{"compound": "orthorhombic CuPdVP₂", "space_group": "Pnma, orthorhombic", "method": "r2SCAN+rVV10", "theoretical bandgap [eV]": 0.00}
{"compound": "Y3Zr2N4", "space_group": "P-3m1", "method": "r2SCAN+rVV10", "theoretical bandgap [eV]": 0.00}
{"compound": "monoclinic NbLaO₄", "space_group": "P2₁/c, monoclinic", "method": "r2SCANh", "theoretical bandgap [eV]": 4.73, "expt.": "NbLaO4 (C2/c): optical gap = 4.35 eV (from a fit that allows for excitons, at an unstated temperature, by diffuse reflectance, on a powder)"}
{"compound": "Mg2FeO3(OH)2", "space_group": "P63/mmc", "method": "HSE", "theoretical bandgap [eV]": 2.31}
{"compound": "monoclinic Ba₂SrB₂O₆", "space_group": "C2/m, monoclinic", "method": "HSE", "theoretical bandgap [eV]": 5.33}
{"compound": "orthorhombic VGaCoO₄", "space_group": "Imma, orthorhombic", "method": "r2SCAN+U", "theoretical bandgap [eV]": 1.07}
{"compound": "monoclinic CrNaRbSe₂", "space_group": "P2₁/m, monoclinic", "method": "r2SCAN+rVV10", "theoretical bandgap [eV]": 1.74}
{"compound": "cubic BaGe₂", "space_group": "P4₃32, cubic", "method": "HSE", "theoretical bandgap [eV]": 0.47, "expt.": "BaGe2 (orthorhombic, Pnma): band gap = 1.0 eV"}
{"compound": "InAl3P4", "space_group": "P-43m", "method": "HSE", "theoretical bandgap [eV]": 2.41}
{"compound": "In4AlN5", "space_group": "P3m1", "method": "r²SCAN", "theoretical bandgap [eV]": 0.20}
{"compound": "rhombohedral Al₃C₂N", "space_group": "R3̄m, rhombohedral", "method": "r²SCAN", "theoretical bandgap [eV]": 0.00}
{"compound": "hexagonal TiBe₃MgB₃P₃O₁₈", "space_group": "P6̄c2, hexagonal", "method": "HSE", "theoretical bandgap [eV]": 4.46}
{"compound": "cubic BaAs₂O₆", "space_group": "P4₁32, cubic", "method": "r²SCAN", "theoretical bandgap [eV]": 3.64}
{"compound": "monoclinic Zn₂MnHf", "space_group": "P2₁/m, monoclinic", "method": "r²SCAN", "theoretical bandgap [eV]": 0.00}
{"compound": "orthorhombic NH₄CuF₃", "space_group": "Fdd2, orthorhombic", "method": "HSE", "theoretical bandgap [eV]": 4.41}
{"compound": "triclinic Mo₃GaO₆", "space_group": "P1̄, triclinic", "method": "r²SCAN", "theoretical bandgap [eV]": 0.11}
{"compound": "Mg2Ti3O8", "space_group": "R-3m", "method": "HSE", "theoretical bandgap [eV]": 4.20}
{"compound": "tetragonal HfSr₂S₄", "space_group": "I4̄2d, tetragonal", "method": "r2SCAN+rVV10", "theoretical bandgap [eV]": 1.74}
{"compound": "trigonal Sb₃Te₅", "space_group": "P3̄m1, trigonal", "method": "r2SCAN+rVV10", "theoretical bandgap [eV]": 0.26}
{"compound": "trigonal Sb₂Po", "space_group": "P3̄m1, trigonal", "method": "HSE06 with spin-orbit coupling", "theoretical bandgap [eV]": 0.00}
{"compound": "monoclinic TiAl₃Na₂Cs₃F₁₈", "space_group": "Cm, monoclinic", "system": "start: r²SCAN", "method": "GW (G0W0 from r2SCAN)", "theoretical bandgap [eV]": 10.15}
{"compound": "orthorhombic FeBiO₃", "method": "HSE", "theoretical bandgap [eV]": 2.92}
{"compound": "tetragonal TlPd₆NiH₂", "space_group": "P4/mmm, tetragonal", "method": "GGA-PBEsol", "theoretical bandgap [eV]": 0.00}
{"compound": "rhombohedral RhAlO₃", "space_group": "R3̄, rhombohedral", "method": "r²SCAN", "theoretical bandgap [eV]": 1.86}
{"compound": "orthorhombic Tl₃In₂O₁₀H₅", "space_group": "Pmn2₁, orthorhombic", "method": "HSE", "theoretical bandgap [eV]": 1.85}
{"compound": "triclinic WIn₃O₆", "space_group": "P1̄, triclinic", "method": "r²SCAN", "theoretical bandgap [eV]": 1.76}
{"compound": "cubic Ge₃N₄", "space_group": "P4̄3m, cubic", "method": "DD-r2SCANH with spin-orbit coupling", "theoretical bandgap [eV]": 3.67}
{"compound": "SrZnAl2S5", "space_group": "P21212", "method": "r²SCAN", "theoretical bandgap [eV]": 3.08}
{"compound": "monoclinic RhOSe", "space_group": "C2/c, monoclinic", "method": "r2SCAN+rVV10", "theoretical bandgap [eV]": 0.00}
{"compound": "monoclinic TiPt₃K₂I₆Cl₆", "space_group": "C2/m, monoclinic", "method": "r²SCAN", "theoretical bandgap [eV]": 0.33}
{"compound": "tetragonal Y₂Ca₂O₅", "space_group": "I4/mmm, tetragonal", "method": "r²SCAN", "theoretical bandgap [eV]": 3.72}
{"compound": "cubic ordered GaAs₀.₂₅P₀.₇₅", "space_group": "P4̄3m, cubic", "method": "HSE", "theoretical bandgap [eV]": 1.95, "expt.": "GaAs0.25P0.75 (alloy, F-43m): band gap = 2.12 eV (300 K, indirect, single-crystal epitaxial film, optical measurement)"}